At the DFT-r2SCAN level, IrPS (P213) shows a mean atomic volume of 15.2 Å3/atom.
According to PET-OMAD-S (machine-learned potential), Rb4Br3I (Cmmm) has a mean atomic volume of 42.2 Å3/atom.
At the DFT-r2SCAN level, MgLaCuP2 (P3m1) shows a mean atomic volume of 20.6 Å3/atom.
At the DFT-r2SCAN level, Ag5Cu (P4/mmm) shows a mean atomic volume of 16.3 Å3/atom.
At the DFT-PBEsol level, Cd2GeSn3Se6 (C2/m) shows a mean atomic volume of 24.2 Å3/atom.
According to BEEF-vdW, ordered Sn0.2Ge0.7Si0.1 (Cm) has a mean atomic volume of 26.2 Å3/atom.
According to rVV10, ordered Cd0.25Zn0.75O (R-3m) has a mean atomic volume of 11.2 Å3/atom.
According to PBEsol+D3, RbInO2 (R-3m) has a mean atomic volume of 15.2 Å3/atom.
When GaAs (F-43m) is measured, the volume is 22.59 Å³/atom (diffraction). According to DFT (LDA), gallium arsenide (P63/mmc) has a mean atomic volume of 18.3 Å3/atom.
According to rev-vdW-DF2, Sn2PbSi (C2) has a mean atomic volume of 33.0 Å3/atom.
As measured, unstrained In2O3 (R-3c) has a volume of 12.61 Å³/atom (diffraction). At the DFT-HSE06 level, indium oxide (C2/m) (uniaxially strained by -1.5% along [100]) shows a mean atomic volume of 12.1 Å3/atom.
According to r2SCAN+D3(BJ), Hf2SnSTe4Se (P1) (remark: doubtful: it relaxed to a cell whose proportions differ from the given one's by over 8%) has a mean atomic volume of 30.2 Å3/atom.
According to rev-vdW-DF2, Lu2NiZn (Amm2) has a mean atomic volume of 19.8 Å3/atom.
According to GFN1-xTB (tight binding), ordered AlAs0.75Sb0.25 (Pmm2) has a mean atomic volume of 22.5 Å3/atom.
In the lab, SiC (51-layer polytype, R3m) at ambient pressure shows a volume of 10.34 Å³/atom (diffraction). According to DFT-PBEsol, SiC (Imm2) (at 2 GPa) has a mean atomic volume of 11.1 Å3/atom.
At the r2SCAN+SOC level, ordered Mo1.5W0.5IrCu (C222) shows a mean atomic volume of 14.2 Å3/atom.
At the DFT-HSE06 level, Ti6MoWCo4 (I4/mmm) shows a mean atomic volume of 13.8 Å3/atom.
Measurements on SrAgSb (P63/mmc) find a volume of 27.93 Å³/atom (diffraction). At the TM level, SrAgSb (P-6m2) shows a mean atomic volume of 28.3 Å3/atom.
At the PET-MAD-S 1.6 (machine-learned potential) level, ordered Ba0.25Sr0.75O (Pm-3m) (external pressure of 6 GPa) shows a mean atomic volume of 17.2 Å3/atom.
At the WC level, KLiMgTe2 (I-4m2) shows a mean atomic volume of 30.2 Å3/atom.
According to PET-OMAD-S (machine-learned potential), CdZn4Se5 (R3m) has a mean atomic volume of 23.5 Å3/atom.
In the lab, unstrained V2O5 (Pmmn) shows a volume of 12.91 Å³/atom (diffraction). At the DFT-PBEsol level, α-V2O5 (Pmmn) (-1.5% biaxial strain in the (100) plane) shows a mean atomic volume of 12.4 Å3/atom.
At the DFT (LDA) level, ordered Mg0.25Cd0.75S (P-43m) shows a mean atomic volume of 23.3 Å3/atom.
According to DFT-PBEsol, Rb2MgSiTe4 (I-42m) has a mean atomic volume of 33.7 Å3/atom.